cubic cadmium metal in Fm-3m, #225 by PBEsol+D3(BJ) => isotropic Poisson ratio (VRH) 0.465 [measured: Cd (P63/mmc): Poisson's ratio 0.3 (isotropic)]
zincblende cadmium(II) telluride by DFT (PBE) => isotropic Poisson ratio (VRH) 0.331, vL (polycrystal) 3.120 km/s, transverse sound velocity vt of the polycrystalline aggregate 1.567 km/s, Debye characteristic temperature from elastic data 158.0 K [measured: Poisson's ratio 0.4, longitudinal speed of sound 3.08 km/s, transverse speed of sound 1.7 km/s (zincblende, 300 K), Debye temperature 158 K (sphalerite, best fit to thermal property data)]
cubic ordered BaTe0.25Se0.75 in Pm-3m, #221 by LAK => isotropic Poisson ratio (VRH) 0.254, vL (polycrystal) 3.707 km/s, transverse sound velocity vt of the polycrystalline aggregate 2.129 km/s, Debye characteristic temperature from elastic data 206.0 K
InAlO3 in Pm-3m by DFT (r2SCAN) => isotropic Poisson ratio (VRH) 0.286, vL (polycrystal) 7.315 km/s, transverse sound velocity vt of the polycrystalline aggregate 4.002 km/s, Debye characteristic temperature from elastic data 619.8 K
cubic indium(III) phosphide in F-43m, #216 by DFT (r2SCAN) => isotropic Poisson ratio (VRH) 0.284, theoretical Vickers hardness (Hv, empirical model) 5.226 GPa, vL (polycrystal) 4.938 km/s, transverse sound velocity vt of the polycrystalline aggregate 2.711 km/s, Debye characteristic temperature from elastic data 304.9 K [measured: Poisson's ratio 0.36, microindentation hardness 4.3 GPa (300 K), longitudinal speed of sound 5.16 km/s, transverse speed of sound 3.1 km/s (zincblende, 300 K), Debye temperature 321 K]
cubic ordered GaSb0.25P0.75 in P-43m, #215, cell parameters taken from Al4SbP3 by DFT (PBEsol) => isotropic Poisson ratio (VRH) 0.232, vL (polycrystal) 5.288 km/s, transverse sound velocity vt of the polycrystalline aggregate 3.122 km/s, Debye characteristic temperature from elastic data 365.5 K
rocksalt tin monotelluride in Fm-3m, #225 by DFT (PBEsol) (remark: doubtful) => isotropic Poisson ratio (VRH) 0.232 [measured: Poisson's ratio 0.267 (isotropic average of measured elastic constants)]
cuprite dicopper oxide by DFT (PBE) => isotropic Poisson ratio (VRH) 0.467, vL (polycrystal) 4.554 km/s, transverse sound velocity vt of the polycrystalline aggregate 1.127 km/s, Debye characteristic temperature from elastic data 161.1 K [measured: Poisson's ratio 0.455 (Cu2O type, Hill average from single-crystal elastic constants, ultrasonic pulse), longitudinal speed of sound 4.5 km/s (single crystal), Debye temperature 188 K]
cubic palladium diselenide by r²SCAN+rVV10 => isotropic Poisson ratio (VRH) 0.410, vL (polycrystal) 4.084 km/s, transverse sound velocity vt of the polycrystalline aggregate 1.592 km/s, Debye characteristic temperature from elastic data 198.3 K
cubic lanthanum hexaboride in Pm-3m, #221 by DFT-LDA => isotropic Poisson ratio (VRH) 0.201, vL (polycrystal) 8.691 km/s, transverse sound velocity vt of the polycrystalline aggregate 5.319 km/s, Debye characteristic temperature from elastic data 815.3 K [measured: Poisson's ratio 0.2, Debye temperature 491 K (single crystal, overall value for both sublattices, single-crystal X-ray diffraction)]
cubic niobium mononitride in Fm-3m, #225 by vdW-DF-cx => isotropic Poisson ratio (VRH) 0.319, vL (polycrystal) 7.749 km/s, transverse sound velocity vt of the polycrystalline aggregate 3.994 km/s, Debye characteristic temperature from elastic data 604.7 K [measured: Poisson's ratio 0.26 (sound velocity), Debye temperature 363 K (calorimetric, heat capacity); NbN (hexagonal epsilon-NbN, P63/mmc): longitudinal speed of sound 8.77 km/s (ceramic, 300 K, ultrasonic interferometry), transverse speed of sound 4.91 km/s (ceramic, 300 K, ultrasonic interferometry)]
FeSi-type RuSi in P213 by DFT (PBEsol) => isotropic Poisson ratio (VRH) 0.294, vL (polycrystal) 6.744 km/s, transverse sound velocity vt of the polycrystalline aggregate 3.640 km/s, Debye characteristic temperature from elastic data 515.8 K
AuCu3-type ScIn3 in Pm-3m, #221 by DFT (r2SCAN) => isotropic Poisson ratio (VRH) 0.326, vL (polycrystal) 3.712 km/s, transverse sound velocity vt of the polycrystalline aggregate 1.885 km/s, Debye characteristic temperature from elastic data 222.0 K
cubic LaAlO3 in Pm-3m by DFT (PBEsol) => isotropic Poisson ratio (VRH) 0.226, vL (polycrystal) 7.741 km/s, transverse sound velocity vt of the polycrystalline aggregate 4.608 km/s, Debye characteristic temperature from elastic data 688.1 K
cubic ordered Si0.375Ge0.625 in P-43m, #215 by PW91 => isotropic Poisson ratio (VRH) 0.203, theoretical Vickers hardness (Hv, empirical model) 8.076 GPa, vL (polycrystal) 5.936 km/s, transverse sound velocity vt of the polycrystalline aggregate 3.624 km/s, Debye characteristic temperature from elastic data 420.2 K
cubic NaSrIn3P4 in P-43m, #215 by DFT (PBE) => isotropic Poisson ratio (VRH) 0.365, vL (polycrystal) 4.051 km/s, transverse sound velocity vt of the polycrystalline aggregate 1.867 km/s, Debye characteristic temperature from elastic data 205.5 K